DFT (PBE) run on ZrSi2N4 in Pm, no. 6 finished: computed band gap = 2.14 eV
HSE06@PBE run on sodalite-type Cd4Al6O12S, -3% axial strain in the [111] direction finished: computed band gap = 4.24 eV
HSE06@PBE run on Al3GaSb4 in P-43m, -1% biaxial strain in the (001) plane finished: computed band gap = 1.02 eV
HSE06@PBE run on hexagonal GeSb4Te7 in P-3m1, -0.8% biaxial strain in the (0001) plane (remark: doubtful: the step to a band edge, which was taken from another method's bands, may not hold here) finished: computed band gap = 0.35 eV; vs lab value: GeSb4Te7 (amorphous): optical gap = 0.5 eV (film, optical transmission)
GW (G0W0@PBE) run on zinc-blende SiGe, +1.12% shear, axes [110] and [001] finished: computed band gap = 0.96 eV; vs lab value: Si0.5Ge0.5 (alloy, amorphous): optical gap = 1.43 eV (film, hydrogenated a-Si,Ge:H, about 50 at.% Ge, magnetron sputtered, Tauc plot)
DFT (PBE) run on c-ZrO2 finished: computed band gap = 3.40 eV; vs lab value: band gap = 5.8 eV (cubic fluorite, indirect)
HSE06@PBE run on Ga3AlO6 in R3, no. 146, +0.75% axial strain in the [0001] direction finished: computed band gap = 5.03 eV; vs lab value: Al0.5Ga1.5O3 (alloy, monoclinic beta, C2/m): band gap = 5.15 eV (film, XPS energy loss onset)
hybrid DFT (HSE06) run on chalcopyrite CuAlSe2 finished: computed band gap = 2.27 eV; vs lab value: band gap = 2.65 eV (chalcopyrite, 110 K)
hybrid DFT (HSE06) run on HfTi3O8 in C222, no. 21 finished: computed band gap = 3.73 eV
DFT (PBEsol) run on Ta5NbN6 in Cm, no. 8, uniaxially strained by +3% along [100], zero transverse strain finished: computed band gap = 0.00 eV
HSE06@PBE run on GeZnSn2O6 in R3, no. 146 finished: computed band gap = 2.92 eV
DFT (PBE) run on KMoAsCl2 in P-6m2, no. 187 finished: computed band gap = 0.00 eV
HSE06@PBE run on MgTa2O6 in P42/mnm, no. 136, -1.6% axial strain in the [001] direction finished: computed band gap = 4.80 eV; vs lab value: MgTa2O6 (P42/mnm): optical gap = 4.28 eV (at an unstated temperature, from the absorption edge in transmission, on a single crystal)
DFT (LDA) run on NbNBr in Pmn21, no. 31, +1.5% axial strain in the [100] direction finished: computed band gap = 0.00 eV
DFT (LDA) run on Hf4Ni7Ge6 in Im-3m, no. 229, +1.6% axial strain in the [001] direction finished: computed band gap = 0.00 eV
HSE06@PBE run on Ga4SeS3 in P-6m2 finished: computed band gap = 2.09 eV
optB88-vdW run on Sr2PbSnO6 in Fm-3m, no. 225 finished: computed band gap = 0.00 eV
hybrid DFT (HSE06) run on Li4TiCO6 in C2, no. 5 finished: computed band gap = 6.08 eV
GW (G0W0@PBE) run on InSbSe2Te in R3m, no. 160, (0001)-plane biaxial strain: +1% (remark: doubtful: the step to a band edge, which was taken from another method's bands, may not hold here) finished: computed band gap = 0.37 eV
hybrid DFT (HSE06) run on cubic perovskite SrTiO3, 10 GPa finished: computed band gap = 3.48 eV; vs lab value: SrTiO3 (Pm-3m) at ambient pressure: band gap = 3.2 eV (bulk)
DFT (PBEsol) run on Co3PdNi3 in R3, no. 146 finished: computed band gap = 0.00 eV
rVV10 run on Sc2InGaSe6 in R3, no. 146, (0001)-plane biaxial strain: -2% finished: computed band gap = 0.19 eV
PBE0@PBE run on InGaSSe in Pm, no. 6 finished: computed band gap = 2.10 eV
HSE06@PBE run on cubic perovskite KZnF3 finished: computed band gap = 6.29 eV